Simulation summary

InAlO3 (space group Imma) was studied in SevenNet-l3i5 (machine-learned potential), where its volume equals 10 Å³ per atom.
A sheet of orthorhombic WMoSe4 (space group Pmma, #51) (4 layers) was studied in DFT-HSE06, where its calculated minimum direct band gap equals 1.718 eV. Measurements on bulk WMoSe4 (alloy, P63/mmc) find a smallest direct gap of 1.56 eV (optical absorption at room temperature).
ilmenite-type MnSnO3 (space group R-3) was studied in DFT-r2SCAN, where its unit cell dimension a equals 5.361 Å and its lattice parameter c equals 14.48 Å. Measurements on MnSnO3 (R-3) find a = 5.359, c = 14.505 Å (diffraction).
Within DFT-PBEsol, a neutral indium monovacancy (3-fold site) in trigonal In2AlNSb2 (space group P3m1, #156) (24-atom cell) is found to have an average outward breathing displacement of the defect's nearest neighbours of 0.377 Å and a maximum displacement of a host atom from its unrelaxed position of 0.954 Å.
Within revPBE+D3(BJ), tetragonal LiAgS (space group I4/mmm, #139) (remark: doubtful: it includes the strain energy of another functional's geometry) is found to have a heat of formation of -0.6 eV/atom.
A sheet of berndtite (SnS2) (space group P-3m1, #164) (3 layers) was studied in r2SCAN+D3(BJ)-ATM, where its calculated minimum direct band gap equals 2.135 eV. Experimentally, bulk SnS2 (CdI2 type (C6), P-3m1) has a smallest direct gap of 2.88 eV (direct transition, optical absorption).
the rhombohedral InAlPSb (11-20) surface (space group R3m, #160) (8.6 Å film) was studied in SevenNet-l3i5 (machine-learned potential), where its surface energy σ equals 0.5 J m⁻².
the trigonal CdZnTe2 (11-20) surface (space group P3m1, #156) (9.0 Å film) was studied in DFT-PBE, where its ionization potential (IP) equals 5.4 eV.
the monoclinic YAl3N4 (100) surface (space group C2/m, #12) (14.8 Å film) was studied in HSE06@PBE, where its calculated bandgap energy equals 2.2 eV.
the trigonal Al2AsSb (11-20) surface (space group P3m1, #156) (4.2 Å film) was studied in DFT-PBE, where its ionization potential (IP) equals 5.6 eV.
the B33 ZrNi (001) surface (8.1 Å film) was studied in DFT-PBE, where its D(E) averaged from about 0.2 eV below to about 0.2 eV above EF equals 0.970 states/eV per atom.
Within DFT-r2SCAN, the rhombohedral Ga (0001) surface (space group R-3m, #166) (18.4 Å film) is found to have a surface energy σ of 0.9 J m⁻². Experiment gives Ga (Cmce) a mean surface energy of 0.77 J/m² (293 K).
tetragonal ThCo2As2 (space group P4/nmm, #129) was studied in DFT (LDA), where its net magnetic moment μ equals 0.1 Bohr magnetons per atom.
Within SevenNet-0 (machine-learned potential), the orthorhombic SnSiO4 (110) surface (space group C222_1, #20) (5.1 Å film) is found to have a surface energy σ of 0.4 J m⁻².
the B20 PtAl (001) surface (space group P2_13, #198) (7.4 Å film) was studied in DFT-PBEsol (remark: doubtful: it includes the strain energy of another functional's geometry), where its surface energy σ equals 1.8 J m⁻².
the monoclinic YSc2In3N6 (100) surface (space group C2/m, #12) (7.0 Å film) was studied in DFT-PBEsol, where its EA equals 3.1 eV.
the orthorhombic RuCoCuAl3 (010) surface (space group Amm2, #38) (4.1 Å film) was studied in DFT-PBEsol, where its net magnetic moment μ equals 0.1 Bohr magnetons per atom.
A neutral tantalum monovacancy (site 3 of 3) in monoclinic TiTa3Nb2C3 (space group Cm, #8) (27-atom cell, from the pure elements) was studied in DFT-r2SCAN, where its ΔEf equals 5.1 eV.
Within DFT-PBE, a niobium substitutional on hafnium in FeB-type HfSi (1 in 16) is found to have a ΔE_sub of 0.5 eV.
monoclinic Sc4AlN5 (space group C2/m, #12) was studied in DFT (LDA) (remark: doubtful: the gap is so narrow that the bands may be crossed or inverted), where its calculated bandgap energy equals 0.1 eV.
the tetragonal In2GaNSb2 (100) surface (space group I-4m2, #119) (6.1 Å film) was studied in DFT-PBEsol, where its D(E) averaged from about 0.2 eV below to about 0.2 eV above EF equals 0.207 states/eV per atom.
tetragonal NaBiSO (space group I4_1md, #109) was studied in DFT-r2SCAN (remark: doubtful: the cell and its end members may not have kept one structure), where its ΔH_mix relative to NaBiS2 (I41/amd) and NaBiO2 (I41/amd) equals 133.2 meV atom⁻¹.
Within DFT-PBEsol, the (11-20) surface of Sc3InN4 (space group R-3m) (4.8 Å film) is found to have a calculated bandgap energy of 0.0 eV.
A neutral molybdenum monovacancy in a sheet of MoS2 (36-atom cell) was studied in LAK, where its EA equals 5.6 eV.